When an ultrathin sheet of MoS3SeW is calculated with PBE, the length of lattice vector a is 3.221 Å, the cell length b is 5.570 Å, the ⟨dNN⟩ is 2.433 Å, the geometric thickness (center to center of the outermost atoms) is 3.289 Å and the average bond length from Mo to its 6 closest atoms is 2.441 Å. When rock-salt NY is calculated with r2SCAN, the length of lattice vector a is 4.896 Å, the mass per unit volume is 5.824 g/cm3, the ⟨dNN⟩ is 2.448 Å and the average bond length from Y to its 6 closest atoms is 2.448 Å. Experimentally, it has a = 4.877 Å (NaCl type, 296 K) and a density of 5.89 g/cm³ (X-ray density). We ran r2SCAN on In3P2As (space group P3m1) and found that its length of lattice vector a is 4.223 Å and its cell length c is 10.35 Å. We ran PBEsol on InSc2 (space group P63/mmc) and found that its length of lattice vector a is 4.982 Å, its cell length c is 6.190 Å, its mass per unit volume is 5.111 g/cm3, its ⟨dNN⟩ is 2.949 Å and its shortest nearest-neighbor distance is 2.876 Å. In the lab, InSc2 (P63/mmc) shows a = 5.05, c = 6.3 Å (powder). When HgK2O2 (space group I4/mmm) is calculated with PBEsol, the length of lattice vector a is 3.892 Å and the cell length c is 13.95 Å. In experiments on HgK2O2 (I4/mmm), a = 3.92, c = 13.974 Å (diffraction). When AlIn3P4 (space group P-43m) is calculated with r2SCAN, the length of lattice vector a is 5.794 Å. When HfSi4Ta2Zr (space group Pmm2) ((001) biaxial strain ε = +2% (a {10-10} plane of the underlying hexagonal structure)) is calculated with PBE, the length of lattice vector a is 3.107 Å, the cell length b is 8.723 Å and the cell length c is 5.118 Å. We ran PBEsol on Ir3Pa (space group P4/mmm) (at a (001) biaxial strain of +2.4%) and found that its length of lattice vector a is 4.134 Å and its cell length c is 3.955 Å. When a vanadium atom occupying a zirconium lattice site (site 5 of 6) in Co4GeSi5Zr6 (space group Cm) (8.33% V doping) is calculated with PBEsol, the length of lattice vector a is 9.922 Å, the cell length b is 3.822 Å, the cell length c is 12.72 Å, the avg. dopant–NN distance (15 neighbors) is 3.001 Å and the relative variation of the volume per atom is -1.541 %. We ran PBE on H substituting for C in Na5C3N6 (space group Im-3m) (1 in 6) and found that its length of lattice vector a is 7.243 Å, its avg. dopant–NN distance (2 neighbors) is 1.146 Å and its relative variation of the volume per atom is -1.405 %. When HgP4 (space group P21/c) is calculated with r2SCAN, the length of lattice vector a is 5.504 Å, the cell length b is 5.259 Å and the cell length c is 7.834 Å. We ran PBE on SnSi7 (space group R3m) and found that its length of lattice vector a is 3.971 Å and its cell length c is 39.01 Å. When a gallium atom occupying a silicon lattice site in GeN2OSi (space group Cm) (25% Ga doping) is calculated with PBE, the length of lattice vector a is 5.734 Å, the cell length b is 9.349 Å, the cell length c is 5.109 Å, the avg. dopant–NN distance (4 neighbors) is 1.892 Å and the relative variation of the volume per atom is 4.595 %. We ran PBEsol on AgAl2Cu (space group P4mm) and found that its length of lattice vector a is 2.814 Å and its cell length c is 7.524 Å. When a boron atom occupying a carbon lattice site in AsCNb2 MAX phase (space group P63/mmc) (1/8 substitution) is calculated with PBEsol, the length of lattice vector a is 3.308 Å, the cell length c is 11.89 Å, the avg. dopant–NN distance (6 neighbors) is 2.255 Å and the relative variation of the volume per atom is 0.455 %. We ran PBE on a tin atom occupying an antimony lattice site in AsGaInSb (space group P3m1) (ε_biaxial = +0.5%, strain plane (0001) in the ordered-cell basis, Sn doping level 25%) and found that its length of lattice vector a is 4.393 Å, its cell length c is 7.319 Å, its avg. dopant–NN distance (4 neighbors) is 2.765 Å and its relative variation of the volume per atom is 0.986 %. When Se substituting for P (site 1 of 2) in Mn2P (space group P-62m) (16.7% Se) is calculated with PBE, the length of lattice vector a is 6.134 Å, the cell length c is 3.308 Å, the avg. dopant–NN distance (9 neighbors) is 2.523 Å and the relative variation of the volume per atom is 2.799 %. We ran r2SCAN on C8Si7Sn (space group F-43m) and found that its length of lattice vector a is 8.893 Å. We ran PBEsol on CrSi6Ta2 (space group C222) and found that its length of lattice vector a is 4.616 Å, its cell length b is 8.161 Å, its cell length c is 6.454 Å, its mass per unit volume is 7.956 g/cm3, its ⟨dNN⟩ is 2.499 Å and its shortest nearest-neighbor distance is 2.480 Å. When MgO (space group P42/mnm) is calculated with LDA, the length of lattice vector a is 5.444 Å and the cell length c is 3.245 Å. We ran PBE+D3(BJ) on β-GaS (space group P63/mmc) (at a (0001) biaxial strain of +0.8%) and found that its length of lattice vector a is 3.617 Å and its cell length c is 15.43 Å. In the lab, unstrained GaS (GaS type, P63/mmc) shows a = 3.585 Å. When a potassium atom occupying a lanthanum lattice site (site 1 of 2) in LaY (space group P3m1) (12.5% K doping) is calculated with r2SCAN, the length of lattice vector a is 3.713 Å, the cell length c is 12.03 Å, the avg. dopant–NN distance (12 neighbors) is 3.770 Å and the relative variation of the volume per atom is 2.083 %. We ran PBE on an ultrathin sheet of AsGe2P and found that its length of lattice vector a is 3.734 Å, its cell length b is 21.83 Å and its geometric thickness (center to center of the outermost atoms) is 5.040 Å. When PtS3SeSn (space group Pm) is calculated with PBE+D3(BJ), the length of lattice vector a is 5.353 Å, the cell length b is 3.683 Å, the cell length c is 6.327 Å, the mass per unit volume is 6.509 g/cm3, the ⟨dNN⟩ is 2.446 Å and the lattice parameter β (conventional cell) is 90.03 °. We ran PBEsol on P substituting for Si (next to 4 Si) in Si3C (space group P-4m2) (under +1.2% of biaxial strain in the (001) plane, 8.33% P) and found that its length of lattice vector a is 3.454 Å, its cell length c is 4.907 Å, its avg. dopant–NN distance (4 neighbors) is 2.292 Å and its relative variation of the volume per atom is -1.270 %. When 3R-CaSi2 is calculated with r2SCAN, the length of lattice vector a is 3.836 Å and the cell length c is 15.84 Å. Experiment gives it a = 3.825, c = 15.882 Å (3-layer polytype, powder X-ray diffraction). When a sheet of PAsO4 is calculated with PBE, the length of lattice vector a is 5.147 Å, the cell length b is 7.507 Å and the geometric thickness (center to center of the outermost atoms) is 4.865 Å. When a gallium atom occupying a magnesium lattice site in Al3Mg (space group Cmmm) (1/8 substitution) is calculated with PBEsol, the length of lattice vector a is 5.850 Å, the cell length b is 8.151 Å, the cell length c is 2.911 Å, the avg. dopant–NN distance (12 neighbors) is 2.884 Å and the relative variation of the volume per atom is -0.870 %. When a carbon atom occupying a nitrogen lattice site (site 5 of 5) in HfN4Zr3 (space group P-1) (1/16 substitution) is calculated with PBEsol, the length of lattice vector a is 3.212 Å, the cell length b is 7.193 Å, the cell length c is 8.514 Å, the avg. dopant–NN distance (6 neighbors) is 2.264 Å and the relative variation of the volume per atom is 0.530 %. When an arsenic atom occupying a carbon lattice site (site 3 of 3) in C5Si4Sn (space group I-4m2) (1/25 substitution) is calculated with r2SCAN, the length of lattice vector a is 3.195 Å, the cell length c is 22.83 Å, the avg. dopant–NN distance (4 neighbors) is 2.240 Å and the relative variation of the volume per atom is 2.774 %. We ran PBE on a cobalt atom occupying a ruthenium lattice site (8-fold site) in Hf3Ru2 (space group P-3) (1/12 substitution) and found that its length of lattice vector a is 6.951 Å, its cell length c is 4.700 Å, its avg. dopant–NN distance (2 neighbors) is 2.256 Å and its relative variation of the volume per atom is -1.091 %. We ran LDA on a gallium atom occupying a hafnium lattice site in Ba3Hf2O9Zr (space group P4/mmm) (1/4 substitution) and found that its length of lattice vector a is 4.109 Å, its cell length c is 12.28 Å, its avg. dopant–NN distance (6 neighbors) is 2.015 Å and its relative variation of the volume per atom is -1.745 %.